Computed values

Cs2BaCdAs2 (I4mm) / SevenNet-0 (machine-learned potential) (remark: doubtful: it relaxed to a cell whose proportions differ from the given one's by over 8%) / cell volume per atom: 40 A^3/atom
NbCoCu4 (F-43m), +3% biaxial strain in the (001) plane, other dimensions held / HSE06 hybrid DFT / calculated electronic band gap: 0.0 eV
MgNiPtIn (P4/mmm) / SevenNet-0 (machine-learned potential) / lowest Γ-point phonon frequency excluding acoustic modes (imaginary reported as negative): 45.11 cm⁻¹
ScPt2Cd (P4/mmm), at 10 GPa / SCAN / mean density of states in a window of roughly ±0.2 eV centred on EF: 0.237 states/eV per atom / mean carrier speed at the Fermi energy: 8.790 10⁵ m/s
CIN (R3m), at 1 GPa / rVV10 / cell volume per atom: 23 A^3/atom
Mg2HgZnSeTe3 (Pm) / HSE06 hybrid DFT / density: 5.190 g cm⁻³ / average distance from each atom to its closest neighbor: 2.640 Å
FeCo4Si (C2/m), on the lattice of FeCo4Ga / r2SCAN meta-GGA / net magnetization: 1.5 μB/atom
FeIr4In3 (P4/mmm), on the lattice of FeIr4Al3 / MACE-MPA-0 (machine-learned potential) / bulk elastic modulus: 450 GPa
CdH12TeO9 (R3) / r2SCAN meta-GGA / E_f: -1.1 eV/atom
titanite-type CaGe2O5 (C2/c), +2.4% biaxial strain in the (100) plane / HSE06+BSE / index of refraction at 589 nm (excitons included): 1.925
VPd4Si5 (P3m1) / r2SCAN meta-GGA / E_f: -0.2 eV/atom
K4CdAs2 (R-3m) / GW (G0W0 from HSE06) / calculated minimum direct band gap: 1.854 eV
quaternary Heusler MnFeCoGa, +0.75% biaxial strain in the (001) plane / r2SCAN meta-GGA / net magnetization: 1.7 μB/atom; vs experiment: unstrained MnFeCoGa (F-43m): saturation moment per atom 0.8 μB (5 K, SQUID magnetometry)
Pb5CdSe3Te3 (P3m1) / GGA-PBEsol / E_f: -0.4 eV/atom
SnGeSeTe (R3m), +1% biaxial strain in the (10-10) plane / GGA-PBEsol / ΔE vs. the undeformed cell: 1.227 meV atom⁻¹ / average in-plane stress (tensile positive): 0.764 GPa
Ag2MoTe4 (I-42m) / PBEsol+DMFT / largest long-lived d-shell local moment in the paramagnetic state: 0.000 μB / maximum instantaneous local moment of a d shell: 1.794 μB
C18H14O2Se2 (P-1), +3% biaxial strain in the (001) plane / rVV10 / ΔE vs. the undeformed cell: 0.971 meV atom⁻¹ / average in-plane stress (tensile positive): 0.436 GPa
MgTi2TaO6 (R3), +1.6% biaxial strain in the (0001) plane / GGA-PBEsol / cell volume per atom: 11 A^3/atom
RuNi3Ag3Al (R3m) / r2SCAN meta-GGA / mean density of states in a window of roughly ±0.2 eV centred on EF: 0.569 states/eV per atom / spin polarisation near the Fermi level: -19.12 % / largest local magnetic moment (spin contribution): 1.727 μB
C12H14N4O6Zn (P-1) / OFR2 / calculated minimum direct band gap: 2.469 eV
MoW3SSe7 (Cm) / rev-vdW-DF2 / E_f: -0.6 eV/atom
LiCa2AgCl6 (R3) / rSCAN (remark: doubtful) / hole effective mass (harmonic mean over directions): 3.675 m_e
PtAg3Cu4 (Pmm2), +0.75% biaxial strain in the (010) plane / r2SCAN meta-GGA / longest Pt–X distance (X = first-shell neighbor): 2.839 Å / ε⊥ (normal to the (010) plane): -0.981 %
Cs2InBr5 (P4/mmm) / PET-OMat-S (machine-learned potential) / G_VRH: 3.75 GPa / VRH Young's modulus: 9.82 GPa / single-crystal elastic constant C11: 15.47 GPa / single-crystal elastic constant C12: 1.62 GPa / single-crystal elastic constant C13: 4.12 GPa / single-crystal elastic constant C33: 31.13 GPa
BaZnSn3 (I4mm) / r2SCAN meta-GGA / E_f: -0.4 eV/atom
Zr4GaB (P4/mcc) / HSE06 hybrid DFT / mean density of states in a window of roughly ±0.4 eV centred on EF: 0.780 states/eV per atom
Mg2Y3Sn (P-3m1), +2.4% biaxial strain in the (0001) plane, other dimensions held / MGGAC / mean density of states in a window of roughly ±0.2 eV centred on EF: 0.501 states/eV per atom
NiSeS (P2_13) / HSE06 hybrid DFT / calculated electronic band gap: 0.0 eV
Y4CNS2 (P2/m) / HSE03 / mean density of states in a window of roughly ±0.2 eV centred on EF: 0.201 states/eV per atom
LaCuCoP2 (I-4m2) / PBEsol+SOC / mean density of states in a window of roughly ±0.2 eV centred on EF: 0.505 states/eV per atom
SrHOF (P6_3mc), +4.5% shear strain between [1-100] and [11-20] / MVS / me*: 0.52 m_e
Al8PAs5Sb2 (R3m), -1% biaxial strain in the (11-20) plane / r2SCAN meta-GGA / me*: 0.36 m_e